DFT results

Task: estimate the DFT-PBEsol result for BaIn2Ir4Sn4 (I-42m).
Answer: G_VRH 71.57 GPa, Hill-averaged Young's modulus 180.2 GPa, elastic stiffness constant C11 217.2 GPa, elastic stiffness constant C12 54.08 GPa and elastic stiffness constant C13 85.68 GPa

Task: estimate the DFT-PBEsol result for CuSO4 (P-42c).
Answer: mean atomic volume 13.2 Å3/atom
In experiments on CuSO4 (Pnma), the volume is 11.27 Å³/atom (100 K, diffraction).

Q: What does DFT (LDA) give for a lanthanum-on-tantalum substitution (site 1 of 2) in 6R-TaSe2 (1 in 8)?
A: The substitution energy E_sub is 0.19 eV.

Q: What does DFT-PBEsol give for the (101) face of Sc3Co2Zn (P4/mmm) (8.9 Å film)?
A: The mean nearest-neighbor separation is 2.580 Å, the slab thickness between the outermost nuclei is 7.503 Å and the minimum atomic pair distance r_min is 2.403 Å.